| compound | symmetry | case | functional | remark | result | observed |
|---|---|---|---|---|---|---|
| RbCdCO3F | P-6m2 | on the lattice of KCdCO3F | HSE06@PBE | - | calculated minimum direct band gap 3.746 eV | unstrained RbCdCO3F (P-6m2): optical gap 5.05 eV (powder, diffuse reflectance) |
| TiIrCu4 | F-43m | - | mBEEF | - | D(E) averaged from about 0.2 eV below to about 0.2 eV above EF 0.783 states/eV per atom | - |
| CSe2 | P4_2/mnm | - | evGW@r2SCAN | - | calculated E_gap 4.80 eV | - |
| TiRh2Al | Fm-3m | - | DFT-HSE06 | - | D(E) averaged from about 0.2 eV below to about 0.2 eV above EF 0.469 states/eV per atom; mean carrier speed at the Fermi energy 4.592 10⁵ m/s | - |
| Ba2UCrO6 | P4/mmm | P4/mmm order with 67% unlike pairs | DFT-HSE06 | doubtful: it includes the strain energy of another functional's geometry | energy relative to the Fm-3m ordering 68.90 meV per atom | - |
| Li2Pb2Se3 | C2/m | - | DFT-PBEsol | - | lowest zone-center optical phonon frequency (negative if imaginary) 47.94 1/cm | - |
| intermetallic PuCo2 | Fd-3m | - | mBEEF | doubtful | mean atomic volume 14.6 Å^3/atom | volume 14.55 Å³/atom (diffraction) |
| Pt2CoPdNi4Si4 | Amm2 | -1% biaxial strain in the (001) plane | SOGGA11 | - | mean atomic volume 12.7 Å^3/atom | - |